Computed values

compound	symmetry	case	theory	remark	result	observed
P4Ru6Ti	P-6m2, hexagonal	-	AM05	-	calculated band gap Eg 0.00 eV	-
LaRhCo2	R-3m	-	optPBE-vdW	-	near-Fermi-level density of states (DOS, window half-width ≈ 0.2 eV) 1.355 states/eV per atom; average electron speed at the Fermi level 1.992 10⁵ m/s; spin polarization around the Fermi energy -57.13 %; largest single-site spin moment (m_max) 0.983 Bohr magnetons	-
Ba2O6PdZr	Fm-3m, cubic	-	PET-OMAD-S (machine-learned potential)	-	Voigt–Reuss–Hill shear modulus 91.27 GPa; VRH Young's modulus 230.0 GPa; second-order elastic constant C11 301.8 GPa; second-order elastic constant C12 88.61 GPa; second-order elastic constant C44 82.29 GPa; ν_VRH 0.260	-
Cd2Al2O5	Ima2	-	DFT-HSE06	-	calculated band gap Eg 2.53 eV	-
SrCu2Ga3	P6/mmm	-	DFT-PBEsol	-	electrical resistivity at 300 K 11.5 μΩ·cm	-
AuGaTe2	I-42d, tetragonal	-	SOGGA11	-	average volume per atom 31.5 Å^3/atom	-
Au2Ga2Te3Se	C2	-2.4% biaxial strain in the (001) plane	SevenNet-l3i5 (machine-learned potential)	-	average volume per atom 29.6 Å^3/atom	-
Al6TaV	P4/mmm, tetragonal	-	MS-PBEl	-	average volume per atom 15.3 Å^3/atom	-
IrGe	Pnma	-	DFT-r2SCAN	-	average volume per atom 15.6 Å^3/atom	volume = 15.37 Å³/atom (diffraction)
SnZn3SSe3	P3m1	-	vdW-DF2	-	hole eff. mass (directional harmonic avg.) 0.427 m_0	-
CuNiPtRu	Pmmm, orthorhombic	-	HSEsol	-	calculated band gap Eg 0.00 eV	-
Br6KNaPb2	R3, rhombohedral	-	PET-OMat-S+D3(BJ) (machine-learned potential)	without LO-TO splitting	highest Γ-point phonon frequency 146 cm⁻¹	-
hexagonal MoP	-	-3% biaxial strain in the (11-20) plane	DFT (LDA)	-	lowest zone-center optical phonon frequency (negative if imaginary) 441.2 cm⁻¹	-
Ga4LaTi2	I4/mmm, tetragonal	-	DFT-PBEsol	-	bulk elastic modulus 95 GPa	-
Ba2H7Re	Cm, monoclinic	-	HISS+SOC	-	calculated band gap Eg 2.64 eV	-
AlHRbSb	R3m, rhombohedral	-	AK13	-	hole eff. mass (directional harmonic avg.) 0.323 m_0	-
8H-CSi	-	-	WC	-	calculated minimum direct energy gap 2.780 eV	CSi (3C, F-43m): smallest direct gap = 6.0 eV (298 K)
AsCa2MgSb	Cmc21, orthorhombic	-	SevenNet-0 (machine-learned potential)	-	average volume per atom 28.3 Å^3/atom	-
AgIn2SbTe2	I-4m2	-	DFT-r2SCAN	without LO-TO splitting	highest Γ-point phonon frequency 177 cm⁻¹	-
HgLi2S3SiTe	Cm, monoclinic	-	DFT-r2SCAN	-	average electron effective mass 0.23 m_0	-
IrTi3Zr2	R-3m, rhombohedral	-	HISS	without LO-TO splitting	highest Γ-point phonon frequency 348 cm⁻¹	-
LuO6SbSn	P312, trigonal	-	DFT (LDA)	doubtful: it includes the strain energy of another functional's geometry	ΔHf -2.46 eV/atom	-
FeMn2Sn	F-43m, cubic	-	DFT-HSE06	without LO-TO splitting	highest Γ-point phonon frequency 196 cm⁻¹	-
Ba2NiTeO6	Fm-3m	-	HSEsol	not the ground state	calculated band gap Eg 3.54 eV	-
CHf2N2Zr	P3m1, trigonal	+3% uniaxial strain along [11-20]	DFT-r2SCAN	-	⟨ε⊥⟩ -0.647 %	-
Cr6O	P-31m, trigonal	-	DFT-r2SCAN	-	calculated band gap Eg 0.00 eV	-
AgInMnZn	P4mm, tetragonal	-	r2SCAN+SOC	doubtful	near-Fermi-level density of states (DOS, window half-width ≈ 0.2 eV) 0.396 states/eV per atom	-
MnGa2S4	I-4	+3% biaxial strain in the (001) plane	r2SCAN+rVV10	-	net magnetization 0.71 μB/atom	-
HfZrSb	C2/c	-	HSE03	-	calculated band gap Eg 0.00 eV	-
ordered Ca0.25Sr0.75S	P4/mmm, tetragonal	-1.5% biaxial strain in the (100) plane	DFT-PBEsol	-	static k value 12.0	-
Mn2Ni9Pt	P-3m1, trigonal	-	DFT-HSE06	-	net magnetization 1.40 μB/atom	-
B8Lu3Sc	P6/mmm, hexagonal	-	DFT-PBEsol	-	second-order elastic constant C33 363.9 GPa; second-order elastic constant C44 189.5 GPa; excess enthalpy over a mechanical mixture of P6/mmm ScB2 and P6/mmm LuB2 5.599 meV atom⁻¹; ν_VRH 0.128; polycrystalline longitudinal elastic wave velocity vl 7.178 km s⁻¹; transverse sound velocity vt of the polycrystalline aggregate 4.690 km s⁻¹	-